compound, symmetry, case, theory, result, experiment
monoclinic Al4 Co4 Ge1 Si1, C2/m, -, PET-OMat-S (machine-learned potential), isotropic shear modulus μ (Hill approximation) 84.91 GPa; Hill-averaged Young's modulus 214.3 GPa; ω_max(Γ) of the simulation cell 379.3 cm⁻¹; enthalpy of mixing ΔH_mix from the P-3m1 end members Co2Al2Si and Co2Al2Ge 1.618 meV atom⁻¹; ν_VRH 0.262; longitudinal wave speed cL in a polycrystal 6.885 km/s, -
MnP-type NiSi, Pnma, -2% uniaxial deformation along [100], r2SCAN+rVV10, calculated band-gap energy 0.00 eV, "unstrained NiSi (Pnma): band gap = 0 eV (a metal, no gap)"
double perovskite K2LiAlH6, -, "+1.6% biaxial strain parallel to (001), zero out-of-plane strain", GGA-PBEsol, strain energy per atom 1.328 meV atom⁻¹; average in-plane stress (σxx + σyy)/2 (tensile > 0) 1.115 GPa, -
monoclinic Ge3 Mo1 Si1 Ti1, C2, -, GAM, mean atomic volume 14.2 Å^3/atom, -